PET-MAD-S 1.6+D3(BJ) (machine-learned potential) run on tetragonal Fr2CdH4 (space group I4/mmm), [001]–[110] shear strain: +1.8% (remark: doubtful: it relaxed to a cell whose proportions differ from the given one's by over 8%) finished: energy difference ΔE with respect to the unstrained lattice = 0.798 meV atom⁻¹, shearing stress (τ) = 0.584 GPa
hybrid DFT (HSE06) run on SrPd2Sb (space group R-3m) (remark: without LO-TO splitting) finished: maximum zone-center phonon frequency (no LO-TO splitting) = 179 cm-1
DFT-PBEsol run on orthorhombic RhPt2 (space group Immm) (remark: without LO-TO splitting) finished: maximum zone-center phonon frequency (no LO-TO splitting) = 190 cm-1
DFT-PBEsol run on monoclinic Ti3Mo2WB6 (space group C2) finished: volume = 10.1 Å3/atom
hybrid DFT (HSE06) run on La2Sn3SiSb2 (space group Fmmm) finished: highest Γ-point phonon frequency of the simulation cell = 154.7 cm-1
DFT (r2SCAN) run on trigonal Nb4Ru2Mo3 (space group P-3m1) finished: ab-plane electron-phonon resistivity at 300 K = 31.26 μΩ-cm, c-axis ρe-ph at 300 K = 22.27 μΩ-cm, electron-phonon mass enhancement parameter λ = 0.609, electron mean free path (EMFP) at 300 K = 5.249 nm
PET-MAD-S 1.6+D3(BJ) (machine-learned potential) run on trigonal CdHg2Zn3S6 (space group P3m1) finished: elastic stiffness coefficient c44 = 17.05 GPa, Poisson's ratio (Voigt–Reuss–Hill average) = 0.359, longitudinal wave velocity of the polycrystalline aggregate = 4.093 km/s, transverse sound velocity vt of the polycrystalline aggregate = 1.917 km/s, θD from elastic constants = 228.7 K
HSE03 run on hexagonal ScCo3B2 (space group P6/mmm) (remark: doubtful: it relaxed to a cell whose proportions differ from the given one's by over 8%) finished: volume = 9.9 Å3/atom; vs expt.: volume = 10.23 Å³/atom (diffraction)
PET-MAD-S 1.6 (machine-learned potential) run on rhombohedral RaSnCl6 (space group R-3) finished: VRH shear modulus G = 10.71 GPa, VRH Young's modulus = 27.23 GPa, elastic stiffness coefficient c11 = 26.03 GPa, elastic stiffness coefficient c12 = 8.45 GPa, elastic stiffness coefficient c13 = 17.31 GPa, elastic stiffness coefficient c33 = 64.48 GPa
rVV10+SOC run on rhombohedral Na2RuI6 (space group R-3) finished: total magnetic moment per atom = 0.19 μB/atom
LDA+U+SOC run on NiAu2F8 (space group C2/m) finished: calculated bandgap = 1.31 eV
DFT (LDA) run on ZrTi2S3H3Br3 (space group Cm) finished: calculated bandgap = 1.02 eV
MS-PBEl run on orthorhombic Mg2Zn3O5 (space group Imm2) finished: conduction-band effective mass = 0.26 m_0
DFT-PBEsol run on cubic K2NaRhF6 (space group Fm-3m) finished: unit-cell parameter a = 8.346 angstrom, volumetric mass density = 3.635 g/cm³, average nearest-neighbor distance = 2.191 angstrom; vs expt.: a = 8.362 Å (elpasolite, powder), density = 3.57 g/cm³ (elpasolite, powder)
hybrid DFT (HSE06) run on Mg3NAs (space group Pm-3m), on the lattice of Mg3NSb finished: calculated Eg^dir = 1.650 eV
hybrid DFT (HSE06) run on Rb4ZnSb2 (space group R-3m) finished: conduction-band effective mass = 0.24 m_0
MACE-MPA-0 (machine-learned potential) run on double perovskite Ba2ScTaO6 (space group Fm-3m) finished: volume = 14.4 Å3/atom
HISS run on stannite-type Cu2HgSnSe4 finished: calculated bandgap = 0.80 eV; vs expt.: band gap = 0.17 eV (stannite, 300 K, direct)
LDA (VWN) run on orthorhombic MgAgAl (space group Cmcm) finished: density of states N(E) averaged over approximately EF ± 0.2 eV = 0.295 states/eV per atom
rVV10 run on trigonal Re3SnS6Se2 (space group P3m1) finished: B0 = 51 GPa
DFT-PBEsol run on rhombohedral Ag4SrP2 (space group R-3m) finished: calculated bandgap = 0.00 eV
HISS run on monoclinic MgZn2Se2Te (space group Cm) finished: calculated bandgap = 1.81 eV
optPBE-vdW run on orthorhombic MgCd3SeTe3 (space group Amm2) finished: conduction-band effective mass = 0.07 m_0
MS0 run on γ-copper(I) bromide (space group F-43m), P = 2 GPa finished: volume = 21.7 Å3/atom; vs expt.: CuBr (F-43m) at ambient pressure: volume = 23.09 Å³/atom (diffraction)
LAK run on tetragonal In2Al2PAs3 (space group P-4m2) finished: ΔHf = -0.51 eV/atom
PET-OMat-S+D3(BJ) (machine-learned potential) run on orthorhombic BeZnTe2 (space group Pmn21) finished: lowest zone-centre optic mode frequency (negative when imaginary) = 48.58 cm-1, average lattice thermal conductivity at 300 K = 16.70 W/m·K, directionally averaged lattice thermal conductivity at 300 K without isotope scattering = 17.68 W/m·K
DFT-PBEsol run on orthorhombic TiAuB (space group Cmcm), at the lattice parameters of TiCuB finished: lowest zone-centre optic mode frequency (negative when imaginary) = 166.8 cm-1
PET-MAD-S 1.6 (machine-learned potential) run on orthorhombic TiWB (space group Cmcm) finished: VRH shear modulus G = 136.0 GPa, VRH Young's modulus = 333.3 GPa, Poisson's ratio (Voigt–Reuss–Hill average) = 0.226, longitudinal wave velocity of the polycrystalline aggregate = 5.932 km/s, transverse sound velocity vt of the polycrystalline aggregate = 3.531 km/s, θD from elastic constants = 504.1 K
mBEEF run on monoclinic GdGa3O6 (space group C2/m) finished: total magnetic moment per atom = 0.70 μB/atom
hybrid DFT (HSE06) run on trigonal Hf2As2Se (space group P-3m1) finished: calculated Eg^dir = 0.795 eV
WC run on trigonal Ag2AsGaO4 (space group P-3m1), at the lattice parameters of Ag2InGaO4 finished: calculated Eg^dir = 1.557 eV
rVV10 run on Zr3S3Se2Te (space group P3m1) finished: lowest zone-centre optic mode frequency (negative when imaginary) = 21.83 cm-1